Calculated properties

With HSE06 hybrid DFT, we obtain for InGa3As4 (space group #215) a calculated bandgap energy of 0.92 eV. Experiment gives In0.25Ga0.75As (alloy, F-43m) a band gap of 1.18 eV (film, strained on GaAs, optical measurement).
Calculations on MgHfO3 (space group #161) with r2SCAN meta-GGA yield a volume of 11.3 Å^3/atom.
Calculations on La5Pt2O12 (space group C2/m) with r2SCAN meta-GGA (remark: the magnetic order is undecided) yield a largest local moment of 0.17 Bohr magnetons, a saturation magnetization of 0.04 T, an unsigned degree of spin polarisation at E_F of 89 % and an E(lowest non-FM order) − E(FM) of 0.0 meV per magnetic atom.
Calculations on the La2Zn3Ga5 (103) surface (space group #115) with r2SCAN meta-GGA yield a surface energy γ of 1.04 J/m2.
With the study of a defect in DD-RSH-CAM (in r2SCAN+rVV10's lattice), we obtain for an In_Te center in InSiTe3 (space group #162) a DD-RSH-CAM donor ionization energy of 0.03 eV, a defect acceptor level above the VBM (DD-RSH-CAM) of 1.03 eV and a DD-RSH-CAM energy separation between the deepest defect level and the nearer of the VBM and CBM of 0.38 eV.
Calculations on Pd2AuTe6 (space group #162) with r2SCAN+rVV10 yield a volume of 24.9 Å^3/atom.
With r2SCAN meta-GGA, we obtain for Pd6Ag5Sn (space group P2/m) a volume of 16.3 Å^3/atom.
Calculations on CaZn15O16 (space group #8) with B3LYP yield a calculated bandgap energy of 2.95 eV.
Calculations on Mg2CdZnSe4 (space group I-42m) with an optimally tuned hybrid (PBE-based) yield an optimally tuned short-range exact-exchange fraction of 38.0 % and a second central moment of the Wannier function used in the tuning procedure of 2.76 Å².
Calculations on SrLaScO4 (space group #36) with HSE06 hybrid DFT yield a calculated minimum direct band gap of 5.42 eV, a calculated band gap including spin-orbit coupling of 5.41 eV, a D_calc of 5.42 g/cm^3 and an energy above the convex hull of competing phases of 34 meV atom⁻¹.
With r2SCAN meta-GGA, we obtain for the γ-Sr3WO6 (111) surface a surface energy γ of 0.99 J/m2.
Calculations on a neutral V_O center in Mn(NO3)2 (space group #205) (μ_O at the O-rich limit) with r2SCAN+U yield a defect formation enthalpy ΔH_f of 1.52 eV.
With HSE06, as a correction to r2SCAN+rVV10, we obtain for the β-NaGaO2 (100) surface (atoms: as cut) an ionisation potential at the HSE06 level of 7.25 eV and an E_vac − E_C (HSE06) of 2.56 eV.
With r2SCAN meta-GGA, we obtain for HfCrGe2 (space group Pbam) a shear modulus of elasticity of 90 GPa and a Young's modulus of 212 GPa.
With r2SCAN meta-GGA, we obtain for the RbAg3Cu4Al8Te16 (100) surface (space group #82) a surface energy γ of 0.39 J/m2.
Calculations on CaBi4O9 (space group P2/c) with G₀W₀@r2SCAN (with r2SCAN's spin-orbit coupling added) yield a calculated minimum direct band gap (G0W0+SOC) of 2.55 eV and a calculated difference between the direct and fundamental band gaps (G0W0+SOC) of 0.26 eV.
Calculations on AlHF2 (space group #15) with PBEsol with ACBN0's U's yield an average p-shell U value of the most electronegative anion from the ACBN0 functional of 12.60 eV.
Calculations on CsSmCdTe3 (space group #63) with the study of doping limits (r2SCAN+rVV10, against HSE06's band edges) yield an E_C − E_F at the n-type doping limit of 0.29 eV, a p-type pinning level E_pin − E_VBM of -0.08 eV and a lower of the n-type and p-type doping limits of -0.08 eV.
Calculations on an As_Si center in 4H-SiC with a hydrogen-like model (on r2SCAN's band mass) (remark: a hydrogen-like estimate) yield a donor transition level below the conduction band minimum of 0.05 eV and an ionisation energy of the defect's deepest level with respect to the closer band edge of 0.05 eV.
With HSE06 hybrid DFT, we obtain for AgMg4Ti5O16 (space group #1) a calculated bandgap energy of 1.56 eV.
With r2SCAN+rVV10, we obtain for MoIn15As16 (space group #42) (remark: the magnetic order is undecided) a largest local moment of 1.69 Bohr magnetons, a saturation magnetization of 0.04 T, an unsigned degree of spin polarisation at E_F of 84 % and an E(lowest non-FM order) − E(FM) of 2 meV per magnetic atom.
Calculations on Mg2SiO4 (space group Fd-3m) with r2SCAN meta-GGA yield a volume of 9.3 Å^3/atom. In experiments on it, the volume is 9.36 Å³/atom (diffraction).
With G0W0 with the Wannier-Mott model (from r2SCAN), we obtain for Bi2TeO6 (space group #64) (remark: with the binding by the Wannier-Mott model) a calculated optical band gap (G0W0-BSE) of 3.25 eV and a lowest direct excitonic transition energy from G₀W₀ and the Bethe–Salpeter equation of 3.28 eV.
With r2SCAN+rVV10, we obtain for Cs2ZrCl6 (space group #225) a volume of 30.5 Å^3/atom. In the lab, it shows a volume of 31.50 Å³/atom (diffraction).
Calculations on the Ca4In2O (103) surface (space group #141) with r2SCAN+rVV10 yield a WF of 3.05 eV.
With the study of a defect (r2SCAN, against HSE06's band edges), we obtain for a N_O center in Y3IrO6 (space group #148) a ΔE_f of the defect at midgap under optimal growth conditions for its formation of 3.14 eV.
Calculations on the Mg4Ag2Ga5 (20-1) surface (space group #10) with r2SCAN meta-GGA yield a surface energy γ of 0.81 J/m2.
Calculations on chalcopyrite BeGeP2 with HSE06 hybrid DFT yield a calculated minimum direct band gap of 1.92 eV and a calculated band gap including spin-orbit coupling of 1.58 eV.
Calculations on the (101) surface of Sc5GeSe5 (space group C2/m) with r2SCAN meta-GGA yield a surface energy γ of 0.62 J/m2.
Calculations on HoNi5Ga7 (space group Imm2) with r2SCAN meta-GGA yield an enthalpy of formation of -0.47 eV per atom.
Calculations on Tl8ZrTi7W8O40F8 (space group Cm) with r2SCANh yield a magnetic moment per atom of 0.00 μ_B/atom.
Calculations on the Cu3Au2 (110) surface (space group #139) with r2SCAN meta-GGA yield a WF of 4.92 eV.